First-principles data

We ran N12-SX on YScIn<sub>2</sub>N<sub>4</sub> in #12 and found that its calculated band gap is 3.0 eV.
When In<sub>2</sub>PN in #156 is calculated with BEEF-vdW, the calculated band gap is 0.0 eV.
We ran HSE06+D3(BJ) on ZrO2 in R-3m and found that its calculated band gap is 5.7 eV. Experimentally, ZrO2 (phase not stated) has a band gap of 5.8 eV.
We ran MVS on BaMg<sub>2</sub>As<sub>2</sub> in #139 and found that its calculated band gap is 1.2 eV.
We ran HLE17 on copper(I) dicyanamide in #63 (-1% (010) biaxial strain) and found that its calculated band gap is 3.6 eV.
We ran HSE06 on Na2AgCuTe2 in P-6m2 and found that its calculated band gap is 1.2 eV.
We ran WC on rhombohedral tetraaluminium tricarbide (under uniaxial strain of +3% in the [11-20] direction, other dimensions fixed) and found that its calculated band gap is 1.0 eV. In the lab, unstrained Al4C3 (R-3m) shows a band gap of 3.0 eV (approximate value).
When MgAs<sub>2</sub>O<sub>6</sub> in #162 is calculated with QSGW, the calculated band gap is 7.1 eV.
We ran HSE06 on blue gold (AuIn<sub>2</sub>) (+1% (110) biaxial strain) and found that its calculated band gap is 0.0 eV. As measured, unstrained AuIn2 (Fm-3m) has a band gap of 0 eV (a metal, no gap).
We ran LDA on NbPt in P2/m and found that its calculated band gap is 0.0 eV. In experiments on NbPt (phase not stated), the band gap is 0 eV (a metal, no gap).
We ran HSE06 on SnMgSe<sub>2</sub> in #186 ([1-100] axis strained uniaxially by -0.8%) and found that its calculated band gap is 1.4 eV.
When ScAlN2 in P4/mmm (at 8 GPa) is calculated with r2SCAN, the calculated band gap is 1.1 eV.
We ran BLYP on Zr<sub>3</sub>NbC<sub>4</sub> in #65 and found that its calculated band gap is 0.0 eV.
We ran CAM-B3LYP+SOC on indium sulphide in #12 and found that its calculated band gap is 4.3 eV. When In2S3 (β, I41/amd) is measured, the band gap is 2.0 eV (direct).
We ran HSE06 on AgCuZnSnTe4 in I-4 and found that its calculated band gap is 0.4 eV.
We ran DSH on Ba2MgO3 in Immm and found that its calculated band gap is 4.6 eV.